First-principles data

| Crystal | Symmetry | System | Theory | Calculated energy band gap [eV] | experiment |
|---|---|---|---|---|---|
| ZrNbRu2As2 | No. 115 | - | DFT (PBEsol) | 0.0 | - |
| BaHgO2 | No. 58 | - | HSEsol | 4.0 | - |
| SrCuScS3 | P21/m | - | HSEsol | 1.4 | SrCuScS3 (Cmcm): band gap 2.24 eV (powder, diffuse reflectance) |
| CsSnBr3 | No. 19 | spin-paired calculation | HSEsol | 1.9 | - |
| GaNbO4 | No. 30 | - | DD-r²SCANH with spin-orbit coupling | 5.3 | - |
| PdTa2S6 | No. 12 | - | r2SCAN meta-GGA | 0.3 | PdTa2S6 (C2/m): band gap 0.82 eV (nanostructure, 3 layers) |
| chalcopyrite LiGaTe2 | I-42d | start: r²SCAN | GW (G₀W₀@r²SCAN) | 3.0 | band gap 2.41 eV (chalcopyrite, single crystal, 298 K) |
| Ga2SnBr8 | No. 12 | - | HSE06 hybrid DFT | 3.4 | - |
| RbNa(NO3)2 | C2 | - | HSE06 hybrid DFT | 4.9 | - |
| ZnFe2O4 | No. 160 | - | r2SCAN meta-GGA | 0.7 | ZnFe2O4 (spinel, Fd-3m): optical gap 1.9 eV (indirect) |
| YbNiGa2 | No. 63 | - | r2SCAN meta-GGA | 0.0 | - |
| CsClF4 | No. 71 | - | r²SCAN+rVV10 | 4.0 | - |
| CsCl-type IrGa | - | - | r2SCAN meta-GGA | 0.0 | - |
| BaNi2TeO6 | No. 149 | - | r²SCAN+U | 2.9 | - |
| H2SO4 | No. 15 | - | HSE06 hybrid DFT | 8.4 | - |
| SrHg2F6 | Immm | - | HSE06 hybrid DFT | 3.9 | - |